Formula	Space group	System	Functional	Remark	Result	measured
WNb2ReS8	Pmm2	-	LDA	-	calculated band gap 0.0 eV	-
ilmenite-type MgGeO3	R-3	-	LDA	-	calculated band gap 4.2 eV	MgGeO3 (Pbca): optical gap 5.68 eV (polycrystal, 295 K, diffuse reflectance)
Mg2AgBiO4	Pmc21	-	MACE-MPA-0 (machine-learned potential)	-	volume 14 Å³ per atom	-
Si3Ge5	Pm	+1% isotropic strain within the (010) plane	PBEsol	doubtful: the gap is so narrow that the bands may be crossed or inverted	calculated band gap 0.1 eV	-
ScFe2Ge2	Pbcm	-	PBE	-	volume 14 Å³ per atom	-
W2MoO9	Cmmm	-2.25% isotropic strain within the (001) plane	PBEsol	doubtful: the gap is so narrow that the bands may be inverted	hole mass (harmonic mean over directions) 1.840 m_e	-
PZT 50/50 (Pb2ZrTiO6)	I4/m	-	PBEsol	-	density 8.309 g/cm³; mean distance to the nearest neighbour 2.111 Å; lattice constant a 5.655 Å; lattice constant c 8.119 Å; mean distance from the Pb site to its 12 nearest neighbours 2.849 Å	-
Pb3SnS2Se2	Pmmm	-	PBE	-	shear modulus (Hill average) 28.74 GPa; Young's modulus (Hill average) 72.31 GPa; Poisson's ratio (Hill average) 0.258; longitudinal speed of sound in a polycrystal 3.522 km/s; transverse speed of sound in a polycrystal 2.012 km/s; elastic Debye temperature 218.8 K	-
InAlP2	P3m1	-	rev-vdW-DF2	-	mean electron mass 0.36 electron masses	-
Sn3Pb6Si	R3m	-	PBEsol	-	volume 37 Å³ per atom	-
ScBN2	C2/m	-	rev-vdW-DF2	-	density of states within about 0.2 eV of the Fermi level 0.115 states/eV per atom	-
WZrS4	-	free-standing 2D crystal, εyy = +1%, other strain components zero, y in-plane and ⊥ shortest lattice vector	PET-OMAD-S (machine-learned potential)	-	energy relative to the unstrained cell 0.880 meV/atom; uniaxial stress, positive in tension 0.868 N/m	-
CuNi	P-6m2	at 7.5 GPa	PBEsol	doubtful	density of states within about 0.2 eV of the Fermi level 0.846 states/eV per atom; largest spin moment on one atom 0.007 μB	-
Li2Pt7Pd7	C2	+1% isotropic strain within the (001) plane	PBEsol	-	density of states within about 0.4 eV of the Fermi level 1.040 states/eV per atom; energy relative to the unstrained cell 3.139 meV/atom; mean in-plane stress, positive in tension 3.604 GPa	-
beta-Ga2O3	C2/m	-	MACE-MPA-0 (machine-learned potential)	-	volume 11 Å³ per atom	volume 10.44 Å³/atom (273 K, diffraction)
HfZr3N4	C2/m	-	SevenNet-0 (machine-learned potential)	-	energy of formation -1.7 eV per atom	-
Tl4AgInH8	Cmmm	-	HSE06	-	calculated band gap 0.0 eV	-
Ag3Cu3Sn2	Pm	+0.8% isotropic strain within the (001) plane	PBEsol	-	volume 16 Å³ per atom	-
MgMn6Sn6	P6/mmm	no spin	PBE	doubtful	density of states within about 0.4 eV of the Fermi level 1.656 states/eV per atom	-
MgS	F-43m	-	PBEsol+D3(BJ)	-	volume 22 Å³ per atom	MgS (Fm-3m): volume 17.61 Å³/atom (diffraction)
Cs2TlNiF6	Fm-3m	-	PET-OMat-S (machine-learned potential)	-	shear modulus (Hill average) 22.70 GPa; Young's modulus (Hill average) 58.77 GPa; elastic constant C11 86.47 GPa; elastic constant C12 28.25 GPa; elastic constant C44 19.21 GPa; Poisson's ratio (Hill average) 0.294	-
SnGe2SeTe2	P3m1	+1.5% isotropic strain within the (0001) plane	PBEsol	-	lattice constant a 4.234 Å; lattice constant c 10.27 Å; density 6.231 g/cm³; mean distance to the nearest neighbour 2.861 Å; shortest distance from Te to its first shell of neighbours 2.863 Å; longest distance from Te to its first shell of neighbours 3.106 Å	-
Zr2Ti2Si3Ge	Pm	-	MACE-MPA-0 (machine-learned potential)	without LO-TO splitting	top optical phonon 368 cm⁻¹	-
Li3CaGaTe4	P-43m	-	PBEsol	-	shear modulus (Hill average) 13.42 GPa; Young's modulus (Hill average) 35.47 GPa; elastic constant C11 49.77 GPa; elastic constant C12 24.74 GPa; elastic constant C44 14.06 GPa	-
MnVO4	Cmmm	-	LAK	-	net moment 0.7 μB per atom	-
GaAlAsSb	P3m1	+2% isotropic strain within the (0001) plane	PET-OMAD-S (machine-learned potential)	-	energy relative to the unstrained cell 7.655 meV/atom; mean in-plane stress, positive in tension 2.346 GPa	-
spinel LiTi2O4	Fd-3m	-	PBEsol+U	-	calculated band gap 0.0 eV	-
In2AlNSb2	Cm	-	PBEsol	-	mean distance from the N site to its 4 nearest neighbours 2.164 Å	-
MnCoSn2O6	R3	-3.6% equibiaxial strain in (0001), other strain components zero	PBE	-	net moment 0.2 μB per atom	-
4H-silicon carbide	-	+2% equibiaxial strain in (0001), other strain components zero	PBE	-	static permittivity 11	unstrained SiC (4H, P63mc): static permittivity 9.7 (300 K)
Sr2TiNbO6	P4/mmm	-1.6% uniaxial strain parallel to [001]	PBEsol	-	density of states within about 0.2 eV of the Fermi level 0.193 states/eV per atom; energy relative to the unstrained cell 3.445 meV/atom; uniaxial stress, positive in tension -5.638 GPa	-
NaLiCl2	P4/mmm	-	PET-MAD-S 1.6 (machine-learned potential)	-	shear modulus (Hill average) 19.01 GPa; Young's modulus (Hill average) 47.41 GPa; elastic constant C11 55.11 GPa; elastic constant C12 22.48 GPa; elastic constant C13 15.71 GPa; elastic constant C33 63.25 GPa	-